Calculated properties

zinc-blende lithium bromide by RPBE => Hill shear modulus 7.27 GPa, polycrystalline Young's modulus (Hill) 19.19 GPa, ΔE relative to the B1 phase -65.69 meV/atom, polycrystalline Poisson's ratio ν (Hill average) 0.320, polycrystalline longitudinal sound velocity 3.233 km/s [expt.: LiBr (Fm-3m): Poisson's ratio 0.267 (single crystal, 300 K), longitudinal speed of sound 3.621 km/s (isotropic speed); LiBr (NaCl structure, Fm-3m): shear modulus 15.02 GPa (polycrystal, 298 K, Voigt-Reuss-Hill average of single-crystal constants, from single-crystal elastic constants), Young's modulus 37.67 GPa (polycrystal, 298 K, Voigt-Reuss-Hill average of single-crystal constants, from single-crystal elastic constants)]
rhombohedral Ga7P4As3 in R3, #146 by PET-MAD-S 1.6 (machine-learned potential) => Hill shear modulus 44.96 GPa, polycrystalline Young's modulus (Hill) 111.3 GPa, elastic tensor component C11 138.3 GPa, elastic tensor component C12 41.19 GPa, elastic tensor component C13 32.13 GPa, elastic tensor component C33 148.0 GPa
cubic FeMgCaH6 in F-43m, #216 by DFT-PBEsol => Hill shear modulus 51.15 GPa, polycrystalline Young's modulus (Hill) 124.0 GPa, elastic tensor component C11 154.2 GPa, elastic tensor component C12 30.43 GPa, elastic tensor component C44 45.02 GPa
monoclinic PtWSe2Te2 in P2/m, #10 by optB88-vdW => Hill shear modulus 16.18 GPa, polycrystalline Young's modulus (Hill) 41.97 GPa
orthorhombic Ta2LiKO6 in Pmm2, #25 by MACE-MPA-0 (machine-learned potential) => Hill shear modulus 77.96 GPa, polycrystalline Young's modulus (Hill) 197.0 GPa
cubic AlRuMnTa in F-43m, #216 by SevenNet-0 (machine-learned potential) => Hill shear modulus 56.94 GPa, polycrystalline Young's modulus (Hill) 155.8 GPa, elastic tensor component C11 248.4 GPa, elastic tensor component C12 171.9 GPa, elastic tensor component C44 74.34 GPa, polycrystalline Poisson's ratio ν (Hill average) 0.368
cubic zirconium oxysulfide by CHGNet 0.3.0 (machine-learned potential) => Hill shear modulus 14.42 GPa, polycrystalline Young's modulus (Hill) 41.46 GPa, elastic tensor component C11 118.8 GPa, elastic tensor component C12 108.0 GPa, elastic tensor component C44 27.12 GPa, polycrystalline Poisson's ratio ν (Hill average) 0.438
InGaAl3P5 in Imm2 by PET-MAD-S 1.6 (machine-learned potential) => Hill shear modulus 43.87 GPa, polycrystalline Young's modulus (Hill) 110.5 GPa
cubic rubidium hexaiodopalladate (Rb2PdI6) in Fm-3m, #225 by PET-OMat-S (machine-learned potential) => Hill shear modulus 4.16 GPa, polycrystalline Young's modulus (Hill) 10.81 GPa, elastic tensor component C11 12.78 GPa, elastic tensor component C12 7.18 GPa, elastic tensor component C44 5.42 GPa, polycrystalline Poisson's ratio ν (Hill average) 0.301
hexagonal AlInTa4C2 in P-6m2, #187 by PET-OMat-S (machine-learned potential) => Hill shear modulus 106.5 GPa, polycrystalline Young's modulus (Hill) 266.5 GPa, elastic tensor component C11 306.4 GPa, elastic tensor component C12 101.8 GPa, elastic tensor component C13 122.0 GPa, elastic tensor component C33 298.9 GPa
cubic sodium antimonide by DFT-PBEsol => Hill shear modulus 11.60 GPa, polycrystalline Young's modulus (Hill) 29.72 GPa, elastic tensor component C11 26.61 GPa, elastic tensor component C12 20.58 GPa, elastic tensor component C44 25.96 GPa
orthorhombic Zn2CdMgO4 in Imm2, #44 by MACE-MPA-0 (machine-learned potential) (remark: doubtful: it relaxed to a cell whose proportions differ from the given one's by over 8%) => Hill shear modulus 42.02 GPa, polycrystalline Young's modulus (Hill) 110.6 GPa, maximum phonon frequency at Γ (simulation cell) 504.6 cm⁻¹, energy relative to the ordered P4/mmm structure -8.006 meV/atom
hexagonal WO3 in P6/mmm by PET-OMAD-S (machine-learned potential) => Hill shear modulus 111.2 GPa, polycrystalline Young's modulus (Hill) 275.7 GPa, elastic tensor component C11 370.6 GPa, elastic tensor component C12 86.04 GPa, elastic tensor component C13 30.88 GPa, elastic tensor component C33 567.8 GPa
rhombohedral YSc4N5 in R-3m, #166 by SevenNet-l3i5+D3(BJ) (machine-learned potential) => Hill shear modulus 137.5 GPa, polycrystalline Young's modulus (Hill) 333.0 GPa, elastic tensor component C11 367.5 GPa, elastic tensor component C12 97.87 GPa, elastic tensor component C13 103.9 GPa, elastic tensor component C33 383.6 GPa
monoclinic ordered Mg0.4Zn0.6O in Cm, #8 by rigid-ion Morse (force field) => Hill shear modulus 34.61 GPa, polycrystalline Young's modulus (Hill) 95.87 GPa
orthorhombic TiZr2SiO8 in Cmmm, #65 by MACE-MPA-0 (machine-learned potential) => Hill shear modulus 97.99 GPa, polycrystalline Young's modulus (Hill) 254.0 GPa
Ge2Si in P3m1 by GFN1-xTB (tight binding) => Hill shear modulus 36.53 GPa, polycrystalline Young's modulus (Hill) 94.09 GPa, elastic tensor component C11 127.5 GPa, elastic tensor component C12 51.78 GPa, elastic tensor component C13 42.98 GPa
Al in Fm-3m by SevenNet-l3i5 (machine-learned potential) => Hill shear modulus 17.54 GPa, polycrystalline Young's modulus (Hill) 48.85 GPa, elastic tensor component C11 103.6 GPa, elastic tensor component C12 62.05 GPa, elastic tensor component C44 15.65 GPa [expt.: shear modulus 25 GPa (approximate), Young's modulus 70 GPa (thin rod), C11 105.6 GPa (single crystal, 298 K), C12 60.41 GPa (single crystal, 298 K), C44 28.5 GPa (single crystal, 293 K, ultrasonic)]
cubic BaZrO3 in Pm-3m by CHGNet 0.3.0 (machine-learned potential) => Hill shear modulus 69.09 GPa, polycrystalline Young's modulus (Hill) 179.6 GPa, elastic tensor component C11 282.1 GPa, elastic tensor component C12 82.79 GPa, elastic tensor component C44 53.87 GPa, polycrystalline Poisson's ratio ν (Hill average) 0.299 [expt.: shear modulus 103 GPa (cubic perovskite), Young's modulus 243 GPa, Poisson's ratio 0.31]
Ba2ZrSnO6 in P4/mmm, on the lattice of Pb2ZrSnO6 by SevenNet-l3i5 (machine-learned potential) => Hill shear modulus 97.74 GPa, polycrystalline Young's modulus (Hill) 246.7 GPa, elastic tensor component C11 304.0 GPa, elastic tensor component C12 126.6 GPa, elastic tensor component C13 94.99 GPa, elastic tensor component C33 314.6 GPa
tetragonal Ta2SrBaO6 in P4/mmm, #123 by DFT-PBEsol => Hill shear modulus 92.37 GPa, polycrystalline Young's modulus (Hill) 239.7 GPa, elastic tensor component C11 403.6 GPa, elastic tensor component C12 93.29 GPa, elastic tensor component C13 95.68 GPa, elastic tensor component C33 400.4 GPa
cubic AuOsYLu in F-43m, #216 by PET-MAD-S 1.6 (machine-learned potential) => Hill shear modulus 36.85 GPa, polycrystalline Young's modulus (Hill) 99.28 GPa, elastic tensor component C11 142.3 GPa, elastic tensor component C12 91.10 GPa, elastic tensor component C44 47.04 GPa, polycrystalline Poisson's ratio ν (Hill average) 0.347
trigonal Al2InAs3 in P3m1, #156 by DFT-PBEsol => Hill shear modulus 34.45 GPa, polycrystalline Young's modulus (Hill) 88.04 GPa, elastic tensor component C11 118.5 GPa, elastic tensor component C12 43.05 GPa, elastic tensor component C13 35.84 GPa
orthorhombic ordered Ta0.5Nb0.5N in Imm2, #44 by PET-OMat-S (machine-learned potential) => Hill shear modulus 214.8 GPa, polycrystalline Young's modulus (Hill) 529.7 GPa, polycrystalline Poisson's ratio ν (Hill average) 0.233, polycrystalline longitudinal sound velocity 7.370 km/s, transverse wave speed cT in a polycrystalline solid 4.348 km/s, θD from the mean sound velocity 644.4 K
monoclinic magnesium metagermanate (MgGeO3) in C2/m, #12 by MACE-MPA-0 (machine-learned potential) => Hill shear modulus 67.97 GPa, polycrystalline Young's modulus (Hill) 171.6 GPa, polycrystalline Poisson's ratio ν (Hill average) 0.262, polycrystalline longitudinal sound velocity 7.046 km/s, transverse wave speed cT in a polycrystalline solid 4.001 km/s, θD from the mean sound velocity 589.5 K [expt.: MgGeO3 (ilmenite structure, R-3): longitudinal speed of sound 7.97 km/s (polycrystal), transverse speed of sound 4.21 km/s (polycrystal)]
rhombohedral ordered Ga0.5Al0.5Bi in R3m, #160, on the lattice of GaAlSb2 by PET-OMat-S (machine-learned potential) => Hill shear modulus 19.50 GPa, polycrystalline Young's modulus (Hill) 52.83 GPa, elastic tensor component C11 92.91 GPa, elastic tensor component C12 47.40 GPa, elastic tensor component C13 41.66 GPa, elastic tensor component C33 98.02 GPa
L12 Zn3Nb in Pm-3m, #221 by SevenNet-0 (machine-learned potential) => Hill shear modulus 33.43 GPa, polycrystalline Young's modulus (Hill) 92.53 GPa, elastic tensor component C11 177.1 GPa, elastic tensor component C12 111.0 GPa, elastic tensor component C44 33.69 GPa, polycrystalline Poisson's ratio ν (Hill average) 0.384
trigonal Mg5CoO6 in P3m1, #156 by CHGNet 0.3.0 (machine-learned potential) => Hill shear modulus 31.86 GPa, polycrystalline Young's modulus (Hill) 86.41 GPa, elastic tensor component C11 153.7 GPa, elastic tensor component C12 86.30 GPa, elastic tensor component C13 81.19 GPa, elastic tensor component C33 111.5 GPa
cubic rubidium auride (RbAu) in Pm-3m, #221, on the lattice of CsAu by DFT-PBE => Hill shear modulus 5.63 GPa, polycrystalline Young's modulus (Hill) 13.14 GPa, elastic tensor component C11 15.44 GPa, elastic tensor component C12 2.16 GPa, elastic tensor component C44 5.04 GPa
rhombohedral ordered Si0.5Ge0.5 in R-3m, #166 by DFT (LDA) => Hill shear modulus 54.73 GPa, polycrystalline Young's modulus (Hill) 134.1 GPa, elastic tensor component C11 161.5 GPa, elastic tensor component C12 46.54 GPa, elastic tensor component C13 35.83 GPa
orthorhombic Al6MoTi in Cmmm, #65 by PET-MAD-S 1.6 (machine-learned potential) => Hill shear modulus 98.25 GPa, polycrystalline Young's modulus (Hill) 228.2 GPa, polycrystalline Poisson's ratio ν (Hill average) 0.161, polycrystalline longitudinal sound velocity 7.620 km/s, transverse wave speed cT in a polycrystalline solid 4.843 km/s, θD from the mean sound velocity 640.8 K
zinc-blende indium phosphide in F-43m, #216 by DFT-PBE => Hill shear modulus 31.33 GPa, polycrystalline Young's modulus (Hill) 79.94 GPa, elastic tensor component C11 86.83 GPa, elastic tensor component C12 45.71 GPa, elastic tensor component C44 41.55 GPa [expt.: shear modulus 36.5 GPa (zincblende, isotropic polycrystal average), Young's modulus 95 GPa (polycrystal), C11 102.2 GPa (zinc-blende, single crystal, 298 K, average of three measurements, ultrasound velocity), C12 56.1 GPa (298 K), C44 45.6 GPa (298 K)]